## hexagonal close-packed Zn, [11-20] axis strained uniaxially by +1.2%
DFT (PBEsol) results
remark: doubtful: the k-mesh, or the interpolation on it, may be too coarse
unit-cell parameter c: 4.636 Å
mass density: 7.701 g/cm3
avg. NN distance rNN: 2.641 Å
d_min(Zn–first shell): 2.641 Å
first-shell Zn bond distance (max.): 2.782 Å
average Poisson strain: -0.282 %
lab value: unstrained Zn (distorted hcp, P63/mmc): density = 7.13 g/cm³; unstrained Zn (hexagonal, P63/mmc): a = 2.665, c = 4.946 Å

## tetragonal PbTiO3 [P4mm], (001) in-plane biaxial strain of -2.4%
DFT (PBEsol) results
remark: doubtful
unit-cell parameter c: 4.606 Å
d_min(Ti–first shell): 1.749 Å
lab value: unstrained PbTiO3 (P4mm): a = 3.904, c = 4.157 Å (295 K, experimental ambient value quoted from Joseph et al.)